First-principles data

crystal & symmetry & system & method & remark & highest Γ-point phonon frequency [cm^-1] & experiment \\
\hline
Tl2BrI & P4/mmm & - & PBE & without LO-TO splitting & 85 & - \\
ZrC & Fm-3m & on the lattice of TiC & PET-OMAD-S (machine-learned potential) & without LO-TO splitting & 660 & - \\
2H-copper indium oxide & P6_3/mmc, No. 194 & under biaxial strain of +3.6% in the (0001) plane, other dimensions fixed & PBE & without LO-TO splitting & 625 & unstrained CuInO2 (3-layer polytype, R-3m): highest zone-centre phonon 678 cm⁻¹ (powder, Raman) \\
orthorhombic AsBGaSb & Pmm2, No. 25 & - & PET-OMat-S (machine-learned potential) & without LO-TO splitting & 534 & - \\
rhombohedral Hg7S6Se & R3m, No. 160 & - & SevenNet-l3i5 (machine-learned potential) & without LO-TO splitting & 269 & - \\
orthorhombic As3BiNi4 & Pmm2, No. 25 & - & MACE-MPA-0 (machine-learned potential) & without LO-TO splitting & 258 & - \\
orthorhombic CNNb2 & Pmm2, No. 25 & -2% equibiaxial strain in (100) & SevenNet-l3i5 (machine-learned potential) & without LO-TO splitting & 607 & - \\
cubic manganese rhodium nickel germanide (MnRhNiGe) & F-43m, No. 216 & - & RPBE & without LO-TO splitting & 227 & - \\
monoclinic GePd8Si7 & Cm, No. 8 & - & SevenNet-0 (machine-learned potential) & doubtful: it relaxed to a cell whose proportions differ from the given one's by over 8%; without LO-TO splitting & 328 & - \\
TiN (titanium(III) nitride) & - & uniaxial strain ∥ [001]: -1.5% & PET-OMat-S (machine-learned potential) & without LO-TO splitting & 527 & - \\
orthorhombic scandium yttrium aluminum oxide (ScYAl2O6) & Imm2, No. 44 & - & MACE-MPA-0 (machine-learned potential) & without LO-TO splitting & 739 & - \\
alpha-GaPO4 & P3121 & at 16 GPa & LDA & without LO-TO splitting & 1188 & - \\
trigonal GeMgO2 & P3m1, No. 156 & - & CHGNet 0.3.0 (machine-learned potential) & without LO-TO splitting & 563 & - \\
cubic intermetallic BaK3 & Fm-3m, No. 225 & - & SevenNet-l3i5 (machine-learned potential) & without LO-TO splitting & 139 & - \\
tetragonal sodium copper selenide (NaCuSe) & P4/nmm, No. 129 & - & PBE & without LO-TO splitting & 173 & - \\
tungsten molybdenum sulfide (WMoS4) & - & two-dimensional crystal, ΔL/L0 = +3% along the in-plane direction orthogonal to a shortest lattice vector, other dimensions clamped & GFN1-xTB (tight binding) & without LO-TO splitting & 424 & - \\
hexagonal tantalum niobium carbide (Ta2NbC3) & P-6, No. 174 & - & PET-OMat-S (machine-learned potential) & without LO-TO splitting & 747 & - \\
15R-carborundum & - & -0.5% equibiaxial strain in (0001) & r²SCAN & without LO-TO splitting & 950 & unstrained SiC (15R, R3m): highest zone-centre phonon 965 cm⁻¹ (Raman) \\
trigonal CGe7 & P3m1, No. 156 & - & PBE & without LO-TO splitting & 593 & - \\
GaBP2 & P3m1 & -0.8% biaxial strain in the (0001) plane & PBE+D3(BJ) & without LO-TO splitting & 715 & - \\
rhombohedral cadmium zinc sulfide (CdZnS2) & R3m, No. 160 & constrained to the CdZnSe2 lattice & PET-MAD-S 1.6 (machine-learned potential) & without LO-TO splitting & 270 & - \\
Pt2Cd3Sn & R3m & - & PET-MAD-S 1.6 (machine-learned potential) & without LO-TO splitting & 155 & - \\
FeOCl-type titanium nitride bromide & - & uniaxial strain ∥ [001]: -1.5% & PBE+D3(BJ) & without LO-TO splitting & 641 & - \\
rhombohedral magnesium platinum arsenide (MgPtAs2) & R3m, No. 160 & - & PET-OMat-S (machine-learned potential) & without LO-TO splitting & 281 & - \\
orthorhombic HMnO2 & Cmcm, No. 63 & - & PET-OMat-S (machine-learned potential) & without LO-TO splitting & 1628 & HMnO2 (gamma-HMnO2, P21/c): highest zone-centre phonon 2650 cm⁻¹ (powder, FTIR) \\
tetragonal AsGaInP & P-4m2, No. 115 & - & PET-MAD-S 1.6 (machine-learned potential) & without LO-TO splitting & 341 & - \\
CuPt-ordered Ga2PAs & R3m & +2.25% biaxial strain in the (0001) plane, other dimensions held & PET-MAD-S 1.6 (machine-learned potential) & without LO-TO splitting & 333 & - \\
rock-salt titanium(IV) carbide & - & +0.75% equibiaxial strain in (001) & GFN1-xTB (tight binding) & without LO-TO splitting & 397 & - \\
KI & - & sheet, on the lattice of TlI & MACE-MPA-0 (machine-learned potential) & without LO-TO splitting & 100 & - \\
rhombohedral AgTaO3 (silver tantalate) & R-3c, No. 167 & uniaxial strain ∥ [0001]: +0.75% & PBEsol & without LO-TO splitting & 900 & - \\
orthorhombic intermetallic Fe2Co3Pt & Cmmm, No. 65 & - & EAM (force field) & without LO-TO splitting & 319 & - \\
AlHg & P-6m2 & - & PBE & without LO-TO splitting & 185 & - \\